- graphite (C) (#194), (0001) biaxial strain, ε = +1.2%: PBE+D2 average volume per atom 8.7 A^3/atom [lab value: unstrained C (P63/mmc): volume 8.82 Å³/atom (diffraction)]
- AgAl3 (Cmmm): EAM (force field) average volume per atom 16.7 A^3/atom
- tetragonal TaGe$_3$ (#139): DFT (PBEsol) average volume per atom 16.8 A^3/atom
- A15 SnNb$_3$ (#223): DFT (PBEsol) average volume per atom 18.2 A^3/atom [lab value: volume 18.42 Å³/atom (diffraction)]
- tetragonal Ti$_2$HfC$_3$ (#139): DFT-LDA average volume per atom 10.5 A^3/atom
- hexagonal TaLiO$_3$ (#182): DFT (PBEsol) average volume per atom 9.8 A^3/atom [lab value: TaLiO3 (R3c): volume 10.56 Å³/atom (diffraction)]
- rock-salt TiC (Fm-3m), +0.8% biaxial strain in the (001) plane: r2SCAN meta-GGA average volume per atom 10.3 A^3/atom [lab value: unstrained TiC (Fm-3m): volume 10.13 Å³/atom (diffraction)]
- GaSb, (110) biaxial strain, ε = +1.5%: DFT (PBEsol) average volume per atom 29.1 A^3/atom
- Cu: SCAN average volume per atom 11.4 A^3/atom [lab value: volume 11.81 Å³/atom (diffraction)]
- Pd: SCAN average volume per atom 14.8 A^3/atom [lab value: volume 14.75 Å³/atom (diffraction)]
- fluorite CdF$_2$, 2.5 GPa: DFT (PBEsol) average volume per atom 12.8 A^3/atom [lab value: CdF2 (Fm-3m) at ambient pressure: volume 13.03 Å³/atom (diffraction)]
- orthorhombic AlCu (#59): EAM (force field) (remark: doubtful: it relaxed to a cell whose proportions differ from the given one's by over 8%) average volume per atom 14.5 A^3/atom [lab value: AlCu (C2/m): volume 14.03 Å³/atom (diffraction)]
- GaP: DFT (PBEsol) average volume per atom 20.1 A^3/atom [lab value: volume 20.24 Å³/atom (diffraction)]
- BaHgO2 (R-3m): DFT (PBEsol) average volume per atom 23.5 A^3/atom [lab value: BaHgO2 (P6322): volume 20.59 Å³/atom (diffraction)]
- hcp Ag (P63/mmc): r2SCAN meta-GGA average volume per atom 17.3 A^3/atom [lab value: volume 17.81 Å³/atom (diffraction)]
- AlTi$_2$C MAX phase (#194): DFT (PBE) average volume per atom 14.0 A^3/atom